compound  symmetry  case  theory  remark  result  observed
AgAuMn2As2  P-4m2  -  SevenNet-l3i5 (machine-learned potential)  -  volume 18 Å³/atom  -
ordered TiW₀.₅Mo₀.₅C₂  C2/m, #12  (001)-plane biaxial strain: +3%  PBE  -  density of states within about 0.2 eV of the Fermi level 0.347 states/eV per atom; energy relative to the unstrained cell 35.36 meV/atom; mean in-plane stress, positive in tension 17.48 GPa  -
Pt1 Si1 Zr1  F4̄3m, #216  -  MACE-MPA-0 (machine-learned potential)  -  volume 19 Å³/atom  Pt1 Si1 Zr1 (Pnma): volume 16.17 Å³/atom (295 K, diffraction)
Br1 P1 Zn2  -  sheet  r2SCAN  -  calculated smallest direct gap 0.745 eV  -
stannite Cu₂HgGeS₄  -  (001)-plane biaxial strain: -2%  SevenNet-0 (machine-learned potential)  -  energy relative to the unstrained cell 3.629 meV/atom; mean in-plane stress, positive in tension -1.413 GPa  -
Al1 B5 N5 P1  Cm, #8  sheared by +1.5% between the [100] and [010] axes  PBE+D3(BJ)  -  energy relative to the unstrained cell 1.324 meV/atom; shear stress 2.397 GPa  -
InGa2As3  P63mc  -  GFN1-xTB (tight binding)  -  shear modulus (Hill average) 24.69 GPa; Young's modulus (Hill average) 65.07 GPa; elastic constant C11 93.40 GPa; elastic constant C12 43.14 GPa; elastic constant C13 35.08 GPa; elastic constant C33 125.2 GPa  -
Se8 Ta3 W1  Imm2, #44  -  PBE  doubtful  density of states within about 0.4 eV of the Fermi level 0.557 states/eV per atom  -
Ba1 Mn1 Sb2  I4/mmm, #139  (100)-plane biaxial strain: +2.4%  PBEsol  -  lattice constant c 24.57 Å; density 6.105 g/cm³; mean distance to the nearest neighbour 3.005 Å; shortest distance from Mn to its first shell of neighbours 2.689 Å; longest distance from Mn to its first shell of neighbours 2.712 Å; strain normal to the (100) plane -1.706 %  unstrained Ba1 Mn1 Sb2 (I4/mmm): a = 4.53, c = 24.34 Å (diffraction)
S1 Se1 Te1 Zn3  P3m1, #156  -  SevenNet-0 (machine-learned potential)  -  elastic constant C44 16.78 GPa; Poisson's ratio (Hill average) 0.351; longitudinal speed of sound in a polycrystal 4.054 km/s; transverse speed of sound in a polycrystal 1.944 km/s; elastic Debye temperature 224.5 K  -
Ca1 Mn1 O6 Sr1 Ti1  Pmmm, #47  -  MACE-MPA-0 (machine-learned potential)  -  volume 12 Å³/atom  -
Ag5SnPbO6  P312  -  PBE  -  volume 15 Å³/atom  -
CuO  F-43m  -  PET-MAD-S 1.6 (machine-learned potential)  -  bulk modulus 170 GPa  -
bismuth (Bi)  P4/nmm, #129  at 1.5 GPa  PET-OMat-S (machine-learned potential)  -  volume 34 Å³/atom  Bi (R-3m) at ambient pressure: volume 35.07 Å³/atom (78 K, diffraction)
orthorhombic LiTiPO₅  -  -  HSE03  -  calculated band gap 4.9 eV  -
m-Ni₄B₃  -  (001)-plane biaxial strain: -1%  LDA  -  density of states within about 0.4 eV of the Fermi level 0.399 states/eV per atom; energy relative to the unstrained cell 2.613 meV/atom; mean in-plane stress, positive in tension -5.275 GPa  -
O1 S1 Yb2  P4/mmm, #123  (001)-plane biaxial strain: +1%  PBEsol  -  volume 18 Å³/atom  -
Bi1 Ga2 N3  P3m1, #156  -  PBE  -  volume 15 Å³/atom  -
ordered PtGe₀.₂₅Si₀.₇₅  Pm, #6  -  RPBE  -  calculated band gap 0.0 eV  -
Ag2 B1 C2  I4/mmm, #139  -  SevenNet-l3i5 (machine-learned potential)  -  volume 13 Å³/atom  -
Ti2CoCu  P4/mmm  +1% biaxial strain in the (100) plane  PBEsol  -  density of states within about 0.2 eV of the Fermi level 1.257 states/eV per atom; spin polarisation near the Fermi level 5.39 %; largest spin moment on one atom 0.606 μB  -
tungsten diselenide (WSe₂)  -  sheet  r2SCAN  -  electron affinity 3.5 eV  -
Sr2ZrTiO6  P4mm  -  SCAN  -  formation energy -3.6 eV/atom  -
ordered Zr₀.₅Ti₀.₅MoSi₂  Pmm2, #25  -  PBE  -  formation energy -0.3 eV/atom  -